| Formula | Space group | System | Theory | Remark | Result | observed |
|---|---|---|---|---|---|---|
| LaCrS3 | Pnma | (010) surface, 3.8 Å film | r2SCAN+rVV10 | doubtful: it includes the strain energy of another functional's geometry | E_surf 0.80 J/m^2 | - |
| In5N2AsSb2 | Cm | (010) facet, film thickness 8.0 Å | N12 | doubtful: it includes the strain energy of another functional's geometry | E_surf 0.30 J/m^2 | - |
| VMoO5 (vanadyl molybdate) | P4/n | - | WC | doubtful | electronic density of states near the Fermi level (within about 0.4 eV) 0.231 states/eV per atom; spin polarisation near the Fermi level 25.41 %; highest spin magnetic moment among all atomic sites 0.393 μ_B | ordered moment 0.41 μB (for V, 2 K, neutron powder diffraction) |
| In7P4As2Sb | Cm | - | r2SCAN50 | - | calculated largest energy gap near the Fermi level 1.965 eV; calculated HOMO-LUMO energy gap ΔEHL 1.965 eV | - |